| compound | space group | method | mean atomic volume [Å3/atom] | experimental value |
|---|---|---|---|---|
| ScMg2Hf | No. 99 | r2SCAN | 23 | - |
| Li2PbRuF8 | No. 12 | r2SCAN | 13 | - |
| ZrRhAu2 | No. 139 | r2SCAN | 17 | - |
| LaYPd4Ga2 | No. 187 | r2SCAN | 20 | - |
| RbRuS2 | No. 15 | r2SCAN+rVV10 | 26 | - |
| V2P5 | Pnma | r2SCAN | 14 | - |
| LiNbO3-type PbZnO3 | R3c | r2SCAN | 12 | - |
| RuIr3Si2 | No. 26 | r2SCAN | 13 | - |
| Hf2MoAl | P4/mmm | r2SCAN | 18 | - |
| TlNpTiO6 | P312 | r2SCAN | 17 | - |
| MgTiO(BO3) | No. 14 | r2SCAN+U | 10 | - |
| Sc6AsP2Se3 | C2/m | r2SCAN | 20 | - |
| LiRhPtSi | No. 216 | r2SCAN | 12 | - |
| Cs3Na(O2)4 | No. 121 | r2SCAN | 21 | - |
| Sc2SeS | P63/mmc | r2SCAN | 19 | - |
| MgTiPd6 | No. 123 | r2SCAN | 15 | - |
| Ta3WMo2 | No. 123 | r2SCAN | 17 | - |
| Ra2SrPuO6 | No. 14 | r2SCAN | 18 | - |
| Y4IrSe2 | No. 63 | r2SCAN+rVV10 | 25 | - |
| YSc3Fe | No. 221 | r2SCAN | 24 | - |
| Rb3OsH7 | No. 42 | r2SCAN | 15 | - |
| LiPb2BiTe4 | No. 10 | r2SCAN+rVV10 | 32 | - |
| Y2Ni3PtGa2 | No. 156 | r2SCAN | 17 | - |
| C5H10CuO6 | P21 | r2SCAN+rVV10 | 8 | volume 8.63 Å³/atom (294 K, diffraction) |
| K3LiP2O7 | C2221 | r2SCAN | 14 | - |
| Na2ZnSn3 | No. 8 | r2SCAN | 26 | - |
| CsPuCl5 | C2/c | r2SCAN+rVV10 | 32 | - |
| Ba2TiS4 | No. 139 | r2SCAN+rVV10 | 25 | Ba2TiS4 (Pnma): volume 27.27 Å³/atom (diffraction) |
| Ti2W2Mn | No. 139 | r2SCAN | 16 | - |
| RbCaInBr6 | No. 163 | r2SCAN+rVV10 | 36 | - |
| FeCoP | P-62m | r2SCAN | 11 | - |
| BaAl3Ge2 | No. 12 | r2SCAN | 23 | - |